Calculated properties

Within vdW-DF-cx, GaAl2P2Sb (I-4m2) (-3.6% uniaxial strain along [001]) is found to have a calculated E_gap of 0.90 eV.
WRhCu2 (P4/mmm) was studied in r2SCAN meta-GGA, where its calculated E_gap equals 0.00 eV.
ScBr₂I (C2/m) (in the unit cell of TlBr₂I) was studied in r2SCAN meta-GGA (remark: doubtful: the gap is so narrow that the bands may be crossed or inverted), where its calculated E_gap equals 0.13 eV.
Within WC, InZn (C2/m) is found to have a calculated E_gap of 0.00 eV.
Li₂InAlSe₄ (I4̄) was studied in HSE06 hybrid DFT, where its calculated E_gap equals 3.21 eV.
NbTaMo4 (Cmmm) (+1.5% shear strain between [100] and [001]) was studied in r2SCAN+rVV10, where its calculated E_gap equals 0.00 eV.
wurtzite boron phosphide (ε_[112̄0] = +1%, uniaxial) was studied in HSE06 hybrid DFT, where its calculated E_gap equals 1.80 eV. As measured, unstrained BP (F-43m) has a band gap of 2.0 eV (298 K).
BeMgSi₂P₄ (I4̄) was studied in HSE06 hybrid DFT, where its calculated E_gap equals 1.98 eV.
Within DFT-LDA, GaAl₄N₂As₃ (I4̄m2) is found to have a calculated E_gap of 0.00 eV.
GeAsSe (Pnna) was studied in DD-PBE0, where its calculated E_gap equals 2.08 eV.
Li₂AgBiBr₆ (R3) (+3% biaxial strain parallel to (0001), zero out-of-plane strain) was studied in HSE06 hybrid DFT, where its calculated E_gap equals 3.58 eV.
ZrWSe₄ (P2/m) was studied in LDA (VWN), where its calculated E_gap equals 0.00 eV.
Within HSE06 hybrid DFT, cadmium nitride (Cd₃N₂) (C2/m) is found to have a calculated E_gap of 0.00 eV.
NaAgF6 (R-3m) (at 1.5 GPa) was studied in DFT-LDA, where its calculated E_gap equals 1.11 eV.
Within HSE06 hybrid DFT, BaPdO₃ (P6₃mc) (ε_[112̄0] = +1.2%, uniaxial) is found to have a calculated E_gap of 3.33 eV.
Within HSE06 hybrid DFT, CuGa₃As₂Te₂ (P4̄m2) is found to have a calculated E_gap of 0.84 eV.
Within DFT (PBEsol), cubic lithium sulphide is found to have a calculated E_gap of 3.21 eV.
Ta₂Nb₄MoW₅ (Cm) was studied in HSEsol, where its calculated E_gap equals 0.00 eV.
Within DFT (PBEsol), Ba2SeTe (R-3m) (on the lattice of Pb2SeTe) is found to have a calculated E_gap of 0.92 eV.
Within r2SCAN0, magnesium telluride (MgTe) (R3m) (-0.5% (0001) biaxial strain) (remark: doubtful: the k-mesh, or the interpolation on it, may be too coarse) is found to have a calculated E_gap of 4.32 eV. In experiments on unstrained MgTe (F-43m), the band gap is 3.6 eV.
Within DFT-LDA, ZrAuLi (I4mm) is found to have a calculated E_gap of 0.00 eV.
Within HSE06 hybrid DFT, WMo₃ (Cmmm) is found to have a calculated E_gap of 0.00 eV.
Within HSE06 hybrid DFT, LaNi (P2₁/m) is found to have a calculated E_gap of 0.00 eV. When LaNi (Cmcm) is measured, the band gap is 0 eV (a metal, no gap).
Within HSE06 hybrid DFT, TiNbO₄ (I4̄m2) (ε_[001] = -1%, uniaxial) is found to have a calculated E_gap of 0.00 eV.